Benchmark for Zn2MnTa2O8 (C2/c)

Volume. In the lab it is 11.48 Å³/atom (diffraction). Calculations give 11.47 Å³/atom with DFT (r2SCAN), 11.6 Å³/atom with hybrid DFT (HSE06), 11.37 Å³/atom with r2SCAN+rVV10, 12.01 Å³/atom with PBE+U and 11.53 Å³/atom with r2SCAN+U.